At the r2SCAN+D3(BJ) level, C10H5FN2 (No. 2) (at 1.5 GPa) shows a lattice parameter along the a axis of 6.590 Å, a calculated density of 1.592 g/cc, a mean distance to the closest neighbouring atom of 1.160 Å, a shortest C nearest-neighbour distance of 1.078 Å, a largest C–ligand distance in the first coordination shell of 1.429 Å and a volume change of -9.025 %. When C10H5FN2 (P-1) is measured, a = 6.954, b = 7.366, c = 9.149 Å (single crystal, 293 K, single-crystal X-ray diffraction, on the paper's own axes).
At the r2SCAN meta-GGA level, lead(II) sulfide (No. 38) shows a lattice parameter along the a axis of 4.120 Å, a b lattice parameter of 10.52 Å, a unit-cell edge length c of 8.478 Å, a calculated density of 6.489 g/cc and a mean distance to the closest neighbouring atom of 2.742 Å. In the lab, PbS (cubic, Fm-3m) shows a density of 7.5 g/cm³.
At the rVV10 level, CH4N2O (No. 18) (at 2 GPa) shows a lattice parameter along the a axis of 3.532 Å, a b lattice parameter of 7.223 Å, a unit-cell edge length c of 4.672 Å, a calculated density of 1.673 g/cc, a mean distance to the closest neighbouring atom of 1.084 Å and a shortest O nearest-neighbour distance of 1.271 Å.
According to r2SCAN+rVV10, Cr2MoSe4Te2 (No. 156) (at 3 GPa) (remark: not the ground state; doubtful) has a lattice parameter along the a axis of 3.279 Å, a unit-cell edge length c of 19.68 Å, a calculated density of 6.987 g/cc, a mean distance to the closest neighbouring atom of 2.512 Å, a shortest Se nearest-neighbour distance of 2.428 Å and a largest Se–ligand distance in the first coordination shell of 2.429 Å.
At the r2SCAN meta-GGA level, Sr2Si3 (No. 63) (-1.2% biaxial strain in the (001) plane) shows a lattice parameter along the a axis of 4.717 Å, a b lattice parameter of 25.38 Å, a unit-cell edge length c of 4.061 Å, a calculated density of 3.546 g/cc, a mean distance to the closest neighbouring atom of 2.733 Å and a shortest Si nearest-neighbour distance of 2.336 Å. In experiments on unstrained Sr2Si3 (phase not stated), the density is 3.197 g/cm³ (X-ray).
According to r2SCAN meta-GGA, Mg4MnCd3S4Te4 (No. 8) (+4.5% uniaxial strain along [010]) has a lattice parameter along the a axis of 13.87 Å, a b lattice parameter of 9.090 Å, a unit-cell edge length c of 10.04 Å, a calculated density of 4.083 g/cc, a mean distance to the closest neighbouring atom of 2.567 Å and a shortest Mg nearest-neighbour distance of 2.438 Å.
At the r2SCAN meta-GGA level, Ti2Cu3 (No. 129) (+3.6% biaxial strain in the (001) plane) shows a lattice parameter along the a axis of 3.230 Å, a unit-cell edge length c of 13.52 Å, a calculated density of 6.743 g/cc, a mean distance to the closest neighbouring atom of 2.603 Å, a shortest Cu nearest-neighbour distance of 2.588 Å and a largest Cu–ligand distance in the first coordination shell of 3.230 Å. As measured, unstrained Ti2Cu3 (Ti2Cu3 type, P4/nmm) has a = 3.13 Å.
According to r2SCAN meta-GGA, Sc4Te3Se (No. 65) (+1.2% uniaxial strain along [100]) has a lattice parameter along the a axis of 8.306 Å, a b lattice parameter of 11.60 Å, a unit-cell edge length c of 4.054 Å, a calculated density of 5.453 g/cc, a mean distance to the closest neighbouring atom of 2.794 Å and a shortest Sc nearest-neighbour distance of 2.664 Å.
At the r2SCAN meta-GGA level, Pb4SnSe3Te2 (No. 160) shows a lattice parameter along the a axis of 4.448 Å, a unit-cell edge length c of 54.46 Å, a calculated density of 7.686 g/cc, a mean distance to the closest neighbouring atom of 3.122 Å, a shortest Sn nearest-neighbour distance of 3.042 Å and a largest Sn–ligand distance in the first coordination shell of 3.063 Å.
According to r2SCAN meta-GGA, AgPSe (Pnma) has a lattice parameter along the a axis of 12.41 Å, a b lattice parameter of 3.652 Å, a unit-cell edge length c of 6.013 Å, a calculated density of 5.308 g/cc, a mean distance to the closest neighbouring atom of 2.291 Å and a shortest P nearest-neighbour distance of 2.236 Å.
According to r2SCAN meta-GGA, ScGe3 (No. 63) has a lattice parameter along the a axis of 3.877 Å, a b lattice parameter of 19.92 Å, a unit-cell edge length c of 3.828 Å, a calculated density of 5.905 g/cc and a mean distance to the closest neighbouring atom of 2.590 Å.
According to rev-vdW-DF2, MnFeS2 (No. 115) (-1% biaxial strain in the (001) plane) (remark: not the ground state; doubtful) has a lattice parameter along the a axis of 3.623 Å, a unit-cell edge length c of 5.120 Å, a calculated density of 4.322 g/cc, a mean distance to the closest neighbouring atom of 2.224 Å, a shortest Fe nearest-neighbour distance of 2.224 Å and a largest Fe–ligand distance in the first coordination shell of 2.224 Å.
According to GGA-PBEsol, CrWCo10 (No. 8) (remark: doubtful) has a lattice parameter along the a axis of 4.990 Å, a b lattice parameter of 7.963 Å, a unit-cell edge length c of 6.575 Å, a calculated density of 10.68 g/cc, a mean distance to the closest neighbouring atom of 2.426 Å and a lattice parameter β (conventional cell) of 100.9 deg.
At the r2SCAN meta-GGA level, Mg5NiIn (P4/mmm) (-1.5% biaxial strain in the (001) plane) shows a lattice parameter along the a axis of 4.405 Å, a unit-cell edge length c of 7.252 Å, a calculated density of 3.481 g/cc, a mean distance to the closest neighbouring atom of 2.765 Å, a shortest In nearest-neighbour distance of 3.109 Å and a largest In–ligand distance in the first coordination shell of 3.115 Å.
At the r2SCAN meta-GGA level, La4PdPt3Si4 (No. 5) (+2% biaxial strain in the (001) plane) shows a lattice parameter along the a axis of 6.167 Å, a b lattice parameter of 14.92 Å, a unit-cell edge length c of 5.918 Å, a calculated density of 8.294 g/cc, a mean distance to the closest neighbouring atom of 2.705 Å and a shortest La nearest-neighbour distance of 3.183 Å.
At the r2SCAN meta-GGA level, MgCdHg4Zn2Te8 (No. 8) shows a lattice parameter along the a axis of 31.02 Å, a b lattice parameter of 4.551 Å, a unit-cell edge length c of 7.857 Å, a calculated density of 6.471 g/cc, a mean distance to the closest neighbouring atom of 2.767 Å and a lattice parameter β (conventional cell) of 104.7 deg.